Calculated properties

Calculations on hcp Ag with PBE+D3(BJ) yield a theoretical band gap of 0.00 eV. Experiment gives Ag (Fm-3m) a band gap of 0 eV (a metal, no gap).
With r²SCAN+D4, we obtain for a two-dimensional crystal of ordered Sb2Se1.5Te1.5 (space group Pm) (2L) (remark: doubtful) an electron affinity (EA) of 4.12 eV.
Calculations on Nb4P4Se3S (space group C2) with PET-MAD-S 1.6 (machine-learned potential) yield a volume of 17.1 A^3/atom.
With PBE0@PBE, we obtain for the (100) surface of InGaSTe (space group Pmn21) (6.1 Å film) a theoretical direct gap Eg,dir of 1.653 eV.
With r2SCAN, we obtain for N at the C position in Ti3AlC (space group R-3m) (1 out of 7) a length of lattice vector a of 5.881 angstrom, a c-axis length of 7.203 angstrom, an average nearest-neighbor distance at the 6-coordinate dopant site of 2.065 angstrom and a per-atom volume change ΔV/V0 of -0.588 %.
With PBE, we obtain for ZB GaAs a length of lattice vector a of 5.747 angstrom, a ρ_calc of 5.062 g/cm3, an average nearest-neighbor distance of 2.488 angstrom and an As–neighbour distance averaged over the 4 closest atoms of 2.488 angstrom. In the lab, it shows a = 5.653 Å (zincblende, 300 K) and a density of 5.32 g/cm³ (zincblende, 300 K).
With RPBE, we obtain for the CsCaBr3(10-10) surface (space group P63/mmc) (20.0 Å thick film) an electron affinity (EA) of 1.51 eV.
Calculations on the Pb6S5Se(100) surface (space group C2/m) (6.3 Å thick film) with PBEsol yield a surface energy of 0.67 J/m2.
With HSEsol, we obtain for a sheet of Sn3GeTeS3Se4 an ionisation energy of 6.34 eV.
With rev-vdW-DF2, we obtain for Si3GeP4Br4 (space group C2) an E_form of -0.08 eV atom⁻¹.
Calculations on Ni2AuIn2 (space group P3m1) with PBEsol yield a volume of 16.6 A^3/atom.
Calculations on a two-dimensional crystal of Cr2Se2Te (space group R3m) (1L) with rev-vdW-DF2 yield a highest spin moment of any atom of 2.993 Bohr magnetons.
With PBEsol, we obtain for neutral Ta on the vanadium site in TaVC (space group P3m1) (27 atoms per supercell) a density of electronic states g(E) within roughly 0.4 eV on either side of the Fermi level of 0.487 states/eV per atom.
With PW91, we obtain for the RuNi(110) surface (space group P4/mmm) (9.2 Å thick film) (remark: doubtful: it includes the strain energy of another functional's geometry) a surface energy of 2.48 J/m2.
Calculations on BaSrTi2Te6 (space group P-6m2) with PBE yield a density of electronic states g(E) within roughly 0.4 eV on either side of the Fermi level of 0.509 states/eV per atom and a highest Gamma-point phonon wavenumber of the calculated cell of 259.4 1/cm.
With vdW-DF-cx, we obtain for the PdNi(001) surface (space group Pmmn) (16.2 Å thick film) a vacuum work function of 4.59 eV.
With PBEsol, we obtain for the (001) surface of alpha-cristobalite SiO2 (space group P41212) (7.0 Å film) a surface energy of 2.04 J/m2. Experimentally, SiO2 (phase not stated) has a mean surface energy of 0.287 J/m² (surface free energy in vacuo).
With LDA, we obtain for CoCuAl2 (space group Cmme) a density of electronic states g(E) within roughly 0.2 eV on either side of the Fermi level of 0.119 states/eV per atom.
Calculations on Sb2SeTe2 (space group C2/m) with PBEsol yield a volume of 29.8 A^3/atom. When Sb2SeTe2 (R-3m) is measured, the volume is 30.32 Å³/atom (302 K, diffraction).
Calculations on GeSc2SeTe2S (space group Imm2) with PBEsol yield a ρ_calc of 5.046 g/cm3, an average nearest-neighbor distance of 2.712 angstrom, a length of lattice vector a of 5.523 angstrom, a b-axis length of 5.536 angstrom, a c-axis length of 11.38 angstrom and a Te–neighbour distance averaged over the 4 closest atoms of 2.806 angstrom.
With rVV10, we obtain for a two-dimensional crystal of ThTe3 (space group P21/m) (2L) an ionisation energy of 5.62 eV.
Calculations on the (11-20) surface of InGaAlAs3 (space group P3m1) (6.3 Å film) with PBE yield a theoretical band gap of 0.46 eV.
With MACE-MPA-0 (machine-learned potential), we obtain for neutral W on the Nb site in NbWS4 (space group Pmmn) (pure-element reservoirs, 24-atom supercell) (remark: doubtful: it includes the strain energy of another functional's geometry) a defect formation enthalpy ΔHf of 0.73 eV.
Calculations on Bi at the Sn position in SnSi2 (space group I-4m2) (1 out of 10) with PBE (remark: doubtful: it includes the strain energy of another functional's geometry) yield an energy of substitution of 1.11 eV.